Calculated properties

Within r2SCAN0, RbB2F7 [C2] is found to have an atomic volume of 16 Å³ per atom.
Within r2SCAN+rVV10, HgMn₂Te₂ (mercury manganese telluride) [#139] is found to have an atomic volume of 29 Å³ per atom.
In the lab, TiCl3 (R-3) shows a volume of 24.04 Å³/atom (diffraction). Within r2SCAN+rVV10, TiCl₃ (titanium chloride) [#190] is found to have an atomic volume of 22 Å³ per atom.
CsMgP (cesium magnesium phosphide) [#129] was studied in r2SCAN+rVV10, where its atomic volume equals 28 Å³ per atom.
In the lab, BaY2NiO5 (Immm) shows a volume of 13.63 Å³/atom (294 K, diffraction). Within DFT (PBE), BaY₂NiO₅ (barium yttrium nickel oxide) [#71] is found to have an atomic volume of 14 Å³ per atom.
Experimentally, LiAuI4 (P21/c) has a volume of 33.09 Å³/atom (diffraction). LiAuI4 [P21/c] was studied in DFT (PBE), where its atomic volume equals 37 Å³ per atom.
the Mn-Be-Zn compound MnBe₄Zn [#216] was studied in DFT (PBE), where its atomic volume equals 10 Å³ per atom.
As measured, ThMn2Si2 (I4/mmm) has a volume of 16.97 Å³/atom (diffraction). ThMn₂Si₂ (thorium manganese silicide) [#139] was studied in DFT (PBE), where its atomic volume equals 17 Å³ per atom.
Within r2SCAN+rVV10, AgLiB₂O₄ [#82] is found to have an atomic volume of 8 Å³ per atom.
Within r2SCAN+rVV10, SBr₂ [#122] is found to have an atomic volume of 30 Å³ per atom.
Within DFT (PBE), YSc₅Si₄ (yttrium scandium silicide) [#38] is found to have an atomic volume of 20 Å³ per atom.
Within r2SCAN+U, LiCrC₂O₆ [#148] is found to have an atomic volume of 9 Å³ per atom.
Within r2SCAN+U+rVV10, Mn₂Mg₂AsBr₅ [#164] is found to have an atomic volume of 25 Å³ per atom.
FeMn₂O₃F [#166] was studied in r2SCAN+U, where its atomic volume equals 12 Å³ per atom.
AcTeBr [Pnma] was studied in r2SCAN+D4, where its atomic volume equals 33 Å³ per atom.
Experimentally, FeAlO3 (Pna21) has a volume of 9.82 Å³/atom (30 K, diffraction). Within r2SCAN meta-GGA, FeAlO₃ (iron aluminum oxide) [#33] is found to have an atomic volume of 10 Å³ per atom.
Measurements on Cd4GeS6 (Cc) find a volume of 23.06 Å³/atom (293 K, diffraction). Cd₄GeS₆ [#9] was studied in r2SCANh, where its atomic volume equals 24 Å³ per atom.
TaMo₂O₆ (tantalum molybdenum oxide) [#7] was studied in r2SCAN+U, where its atomic volume equals 12 Å³ per atom.
In the lab, Bi2WO6 (Pca21) shows a volume of 13.53 Å³/atom (296 K, diffraction). Within DFT (PBE), Bi₂WO₆ (bismuth tungsten oxide) [#41] is found to have an atomic volume of 15 Å³ per atom.
Within r2SCAN meta-GGA, Ti₂CdB₂ (titanium cadmium boride) [#194] is found to have an atomic volume of 13 Å³ per atom.
Within DFT (PBE), the Sc-Ru-Rh-Al compound ScRuRhAl [#216] is found to have an atomic volume of 15 Å³ per atom.
the Tm-Pd-Zn compound Tm₃Pd₄Zn₄ [#71] was studied in DFT (PBE), where its atomic volume equals 19 Å³ per atom.
the Ti-Fe-Ni compound Ti₂Fe₃Ni [#194] was studied in r2SCAN meta-GGA, where its atomic volume equals 13 Å³ per atom.
Within r2SCAN meta-GGA, the Y-Au-Zn compound Y₂Au₂Zn [#71] is found to have an atomic volume of 22 Å³ per atom.